First-principles data

At the PBEsol level, NaLi3Cl2I2 (C2) shows a ⟨ε_∞⟩ of 2.896 and a n_avg (long-wavelength limit, mean over directions) of 1.702.

According to HSE03, YCu4Ga2 (I4/mmm) (on the lattice of YCu4Al2) has a calculated bandgap of 0.00 eV.

According to PBEsol, Ru₃As₂ (P-3m1, no. 164) has a lowest optical phonon frequency at Γ (imaginary shown as negative) of 126.1 cm⁻¹.

According to MACE-MPA-0 (machine-learned potential), V2InN (P63/mmc) has a mean atomic volume of 12.9 Å3/atom.

At the HISS level, Mn₅Fe (P-62m, no. 189) (under +3.38% shear between [11-20] and [1-100]) shows a calculated bandgap of 0.00 eV.

At the PET-OMat-S (machine-learned potential) level, Zr₄CoNi (I422, no. 97) shows a mean atomic volume of 18.4 Å3/atom.

According to r²SCAN+D3(BJ)-ATM, Ca3Zn2P4 (C2/m) has a formation enthalpy of -1.04 eV/atom.

At the LDA level, BaNiSn2 (R-3m) shows a D(E) averaged from about 0.2 eV below to about 0.2 eV above E_F of 0.447 states/eV per atom and an average Fermi velocity of 5.634 10⁵ m/s.

At the rVV10 level, Ti₂PtS₂Se₄ (P3m1, no. 156) shows a mean atomic volume of 21.6 Å3/atom.

At the r²SCAN+D4 level, Cu₂AuAsSe₄ (I-42m, no. 121) (remark: doubtful: it includes the strain energy of another functional's geometry) shows a formation energy referenced to the I-42m phases of Cu₃AsSe₄ and Au₃AsSe₄ of -5.044 meV atom⁻¹.

According to PBEsol, TiO₂ (Pmn2₁, no. 31) (lattice fixed to that of HfO₂) (remark: doubtful) has a lowest optical phonon frequency at Γ (imaginary shown as negative) of -158.8 cm⁻¹.

At the HSE12s level, Li₂ZrCl₆ (R-3, no. 148) shows a calculated minimum vertical band gap of 5.243 eV.

At the MACE-MPA-0+D3(BJ) (machine-learned potential) level, Cs₄KCuO₂Te (P4/mmm, no. 123) (remark: without LO-TO splitting) shows an ω_max(Γ) of 607 cm⁻¹.

According to SevenNet-0 (machine-learned potential), Mn2RhB2 (Cmmm) (remark: doubtful: it relaxed to a cell whose proportions differ from the given one's by over 8%; without LO-TO splitting) has an ω_max(Γ) of 600 cm⁻¹.

According to SCAN+rVV10, BaAg2GeS2Te2 (C2) has a calculated bandgap of 0.47 eV.

According to r2SCAN, cooperite (PtS) has a Hill shear modulus of 35.57 GPa, a Young's modulus (Voigt–Reuss–Hill average) of 98.63 GPa, an elastic modulus C11 of 215.1 GPa, an elastic modulus C12 of 58.34 GPa and an elastic modulus C13 of 128.1 GPa.

At the r2SCAN level, Ta₂O₅ (Pmmn, no. 59) (+4.5% equibiaxial strain in (001)) shows an ω_max(Γ) of the simulation cell of 836.4 cm⁻¹, a strain-induced change in total energy of 86.67 meV atom⁻¹ and a mean biaxial stress (tension positive) of 20.59 GPa.

At the LMBJ level, InScZnO₄ (R3m, no. 160) shows an electron effective mass m* of 0.41 m_0.

At the MS-B86bl level, SrAgIn₂Ge (I4mm, no. 107) shows a D(E) averaged from about 0.2 eV below to about 0.2 eV above E_F of 0.248 states/eV per atom.

According to PBEsol, Ca₂NI (P6₃/mmc, no. 194) (+1% equibiaxial strain in (10-10)) has a strain-induced change in total energy of 1.563 meV atom⁻¹ and a mean biaxial stress (tension positive) of 1.118 GPa.

According to PBEsol, Cs2AuCuSe2 (C2/m) (remark: without LO-TO splitting) has an ω_max(Γ) of 314 cm⁻¹.

At the HSE06 level, Na2LiFe3O6 (C2/m) shows a density of 4.309 g/cm^3, a mean nearest-neighbor separation of 2.093 Å, an a-axis lattice constant of 5.197 Å, a b of 9.004 Å, a length of lattice vector c of 5.487 Å and an interaxial angle β in the conventional cell of 108.2 °.

According to PBEsol, Ti₅V₃ (P4/mmm, no. 123) has a D(E) averaged from about 0.2 eV below to about 0.2 eV above E_F of 1.976 states/eV per atom, a Hill shear modulus of 30.85 GPa, a Young's modulus (Voigt–Reuss–Hill average) of 85.94 GPa, an elastic modulus C11 of 172.9 GPa, an elastic modulus C12 of 121.2 GPa and an elastic modulus C13 of 114.2 GPa.

According to r²SCAN+rVV10, NbMo2Se2Te4 (P3m1) (-3% biaxial strain in the (0001) plane) has a calculated bandgap of 0.00 eV.

According to mBEEF, ordered Ge₀.₅Si₂.₅C (Pmm2, no. 25) (+2.4% [100] uniaxial strain) (remark: doubtful: the gap is so narrow that the bands may be crossed or inverted) has a calculated bandgap of 0.10 eV.

At the r²SCAN+D3(BJ)-ATM level, YLuGa₂Te₆ (Cm, no. 8) shows a calculated bandgap of 0.68 eV.

At the r2SCAN level, CaV₂O₆ (C2/m, no. 12) (remark: without LO-TO splitting) shows an ω_max(Γ) of 1002 cm⁻¹. Experiment gives CaV2O6 (C2/m) a highest zone-centre phonon of 958 cm⁻¹ (powder, Raman spectroscopy).

According to BLYP, Pb₃Si (Pmma, no. 51) (remark: without LO-TO splitting) has an ω_max(Γ) of 242 cm⁻¹.

At the MACE-MPA-0 (machine-learned potential) level, Sc₂GeSi₂ (P4/mbm, no. 127) shows an elastic modulus C11 of 31.61 GPa, an elastic modulus C12 of 193.4 GPa, an elastic modulus C13 of 54.50 GPa, an elastic modulus C33 of 180.2 GPa and an elastic modulus C44 of 52.58 GPa.

At the optB88-vdW level, GeSbTe₃ (R3m, no. 160) shows a D(E) averaged from about 0.2 eV below to about 0.2 eV above E_F of 0.591 states/eV per atom.

At the HSE06 level, ordered Sn₀.₅Ge₀.₅Se₂ (C2, no. 5) shows a calculated bandgap of 2.46 eV.

At the SOGGA level, Zr₃Zn₂In (P4/mmm, no. 123) shows a D(E) averaged from about 0.4 eV below to about 0.4 eV above E_F of 0.787 states/eV per atom.